DFT results

| crystal | space group | case | functional | remark | result | lab value |
|---|---|---|---|---|---|---|
| O6 Sn1 Sr2 Ti1 | P4/mmm, tetragonal | P4/mmm ordering, 67% unlike pairs | PET-MAD-S 1.6 (machine-learned potential) | - | energy relative to the ordered Fm-3m structure 6.766 meV atom⁻¹ | - |
| Ag1 Al5 Mo1 W1 | P4/mmm, tetragonal | +1.2% equibiaxial strain in (100) | DFT (r2SCAN) | - | density of electronic states g(E) within roughly 0.2 eV on either side of the Fermi level 0.138 states/eV per atom; E_strain 3.203 meV atom⁻¹; average in-plane stress (tensile positive) 2.786 GPa | - |
| Pt1 Se1 | P4_2/mmc, tetragonal | - | PET-OMat-S (machine-learned potential) | - | bulk modulus K 104 GPa | - |
| Ag12 Sb1 Sn3 | Pmm2, orthorhombic | uniaxial strain ε = -0.8% along [001] | DFT (PBEsol) | - | volume 18.2 Å^3/atom | - |
| O5 Ta2 | Cmmm, orthorhombic | +2.25% equibiaxial strain in (001) | DFT (PBE) | without LO-TO splitting | highest optical phonon frequency at Γ 742 cm^-1 | - |
| Ga2 S2 Te1 | I4/mmm, tetragonal | - | PET-OMat-S (machine-learned potential) | - | C11 -129.0 GPa; C12 253.5 GPa; C13 53.57 GPa; C33 84.48 GPa; C44 -4.32 GPa | - |
| In1 N1 | P-6m2, hexagonal | under 3 GPa pressure | DFT (r2SCAN) | - | density of electronic states g(E) within roughly 0.2 eV on either side of the Fermi level 0.070 states/eV per atom; enthalpy referenced to the hexagonal wurtzite (WZ) structure 530.4 meV atom⁻¹ | - |
| La2 O2 Se1 | P-3m1, trigonal | ε_biax = +1% in the (10-10) plane, all other strains zero | DFT (r2SCAN) | doubtful | electron effective mass m* 0.91 mₑ | - |
| Cr1 F6 Hg1 Rb2 | Fm-3m, cubic | - | DFT (PBE) | - | density of electronic states g(E) within roughly 0.2 eV on either side of the Fermi level 0.896 states/eV per atom; C11 27.93 GPa; C12 -3.93 GPa; C44 -2.81 GPa; largest single-site spin moment (m_max) 2.170 μB | - |
| Mo1 O6 Sn1 Sr1 | P312, trigonal | - | SevenNet-0 (machine-learned potential) | - | bulk modulus K 79 GPa | - |
| In1 O3 Sc1 | R32, rhombohedral | -3% equibiaxial strain in (0001) | RPBE | - | volume 12.6 Å^3/atom | - |
| Mo2 S3 Se1 | P3m1, trigonal | uniaxial strain ε = +0.5% along [1-100] | GFN1-xTB (tight binding) | doubtful: it relaxed to a cell whose proportions differ from the given one's by over 8% | theoretical minimum direct band gap 0.919 eV | - |
| Ba1 O6 Pb1 Zr2 | Cm, monoclinic | -1.5% equibiaxial strain in (100) | HSE06@PBE | - | theoretical VBM–CBM gap 5.26 eV | - |
| In2Ga3P5 | R3m | at 6 GPa | GFN1-xTB (tight binding) | without LO-TO splitting | highest optical phonon frequency at Γ 424 cm^-1 | - |
| Mo1 Se4 W1 | P-6m2, hexagonal | - | optB88-vdW | - | theoretical VBM–CBM gap 0.91 eV | Mo0.5W0.5Se2 (monolayer, P63/mmc): optical gap = 1.57 eV (monolayer, 300 K, photoluminescence) |
| Sn2CGe | P-4m2 | at 6 GPa | DFT-LDA | - | volume 19.4 Å^3/atom | - |